According to PBE+D3(BJ), 1T-titanium(IV) selenide has a lattice parameter a of 3.481 angstrom, a c of 5.850 angstrom, a density of 5.568 g/cc, an average nearest-neighbour interatomic distance of 2.541 angstrom and a mean spacing of neighbouring layers of 5.849 angstrom. In experiments on it, a = 3.535 Å (CdI2 type) and the density is 5.26 g/cm³ (hexagonal). At the PBEsol level, ordered WHf0.5Ti0.5O4 (space group Pmmm, orthorhombic) (remark: doubtful: the cell and its end members may not have kept one structure) shows an enthalpy of mixing ΔH_mix from the Pmmm end members WTiO4 and WHfO4 of 2.984 meV atom⁻¹. According to PBE, a (010)-oriented surface of ordered NiGe0.5Si0.5 (space group P21/m, monoclinic) (6.7 Å film) has a density of states N(E) averaged over approximately EF ± 0.2 eV of 0.427 states/eV per atom. At the MACE-MPA-0 (machine-learned potential) level, ordered Sn0.5Ge0.5TiO4 (space group Pmmm, orthorhombic) shows a G_VRH of 101.5 GPa, a modulus of elasticity (Hill average) of 259.2 GPa and an ω_max(Γ) of the simulation cell of 776.9 cm-1. According to LDA (VWN), a sheet of SiTe2 (space group P-3m1) (1 layer) has a computed bandgap energy of 0.00 eV. According to LDA, a sheet of 2H-WSSe (space group P63mc) (3 layers) has a computed bandgap energy of 0.26 eV. Measurements on WSSe (P3m1) find an optical gap of 1.9 eV (film, 1 layer, 0 K, photoluminescence). According to WC, a neutral O vacancy in stishovite (SiO2) (space group P42/mnm) (24-atom cell, Si-rich) (remark: doubtful: it includes the strain energy of another functional's geometry) has a defect formation energy of 2.42 eV. At the PBE+D3(BJ) level, SbGaSe2S (space group Pm, monoclinic) shows an E_f of -0.40 eV per atom. According to PBEsol, ordered Al0.25Ga0.75P0.75As0.25 (space group Cm, monoclinic) has an average high-frequency dielectric constant of 10.56 and a n_avg (long-wavelength limit, mean over directions) of 3.249. At the r2SCAN+rVV10 level, W2CrMoO12 (space group Cm, monoclinic) shows a cell volume per atom of 12.0 Å³ per atom. At the LDA level, nitrogen substituting for oxygen (next to 1 Ir and 2 Pt) in IrPtO4 (space group Cmmm, orthorhombic) (1 in 16) shows a density of states N(E) averaged over approximately EF ± 0.4 eV of 0.524 states/eV per atom. According to PBEsol, arsenic substituting for silicon (site 7 of 8) in ordered Hf0.25Ti0.75Si (space group Pm, monoclinic) (6.25% As) has a lattice parameter a of 6.555 angstrom, a b of 3.668 angstrom, a c of 10.07 angstrom, a doped-site bond distance d_avg, averaged over the 9 nearest neighbours of 2.607 angstrom and a volume change per atom of 0.352 %. At the PBE+D3(BJ) level, a 2D slab of ordered Sb2S1.5Te1.5 (space group Cm, monoclinic) (2 layers) shows an ionization potential of 4.90 eV. According to revPBE+D3(BJ), aluminium has a computed bandgap energy of 0.00 eV. In experiments on it, the band gap is 0 eV (a metal, no gap). According to PBEsol, perovskite potassium magnesium hydride has a computed largest gap near EF of 2.384 eV and a computed gap between the highest occupied and lowest unoccupied levels of 2.384 eV. According to RPBE, a (001)-oriented surface of ordered Zr0.5Hf0.5O2 (space group P2/c, monoclinic) (7.9 Å film) has an ionization potential of 5.47 eV. At the r2SCAN level, In2AlP2Sb (space group Imm2, orthorhombic) shows a hole effective mass (harmonic mean over directions) of 0.176 m_0. At the PBE level, ordered Mg0.25Zn0.5Cd0.25O (space group Pm, monoclinic) shows an effective mass of electrons of 0.18 m_0. According to PBEsol, Al2O3 (space group R-3) has a lattice parameter a of 4.832 angstrom, a c of 13.49 angstrom, a density of 3.724 g/cc, an average nearest-neighbour interatomic distance of 1.861 angstrom and a minimum atomic pair distance r_min of 1.845 angstrom. Experimentally, Al2O3 (sapphire, R-3c) has a density of 3.98 g/cm³ (293 K). According to PBE, AlB2-type vanadium diboride has a density of states N(E) averaged over approximately EF ± 0.2 eV of 0.412 states/eV per atom and a mean Fermi velocity ⟨vF⟩ of 4.815 10⁵ m/s. According to HSE06@PBE, a (110)-oriented surface of rock salt magnesium selenide (space group Fm-3m, cubic) (5.8 Å film) has a computed bandgap energy of 0.97 eV. As measured, bulk MgSe (zincblende, F-43m) has a band gap of 4.0 eV. At the LDA level, the neutral boron vacancy in Ta3B2 (space group P4/mbm, tetragonal) (30-atom cell, B-rich) (remark: doubtful: it includes the strain energy of another functional's geometry) shows a defect formation energy of 3.52 eV. At the PBE level, a (001)-oriented surface of ordered WGe0.5Si1.5 (space group Imma, orthorhombic) (12.0 Å film) shows a WF of 4.46 eV. According to optB88-vdW, the (100) surface of Ir2B3 (space group C2/m) (5.2 Å film) (remark: doubtful: it includes the strain energy of another functional's geometry) has a surface formation energy of 1.94 J/m².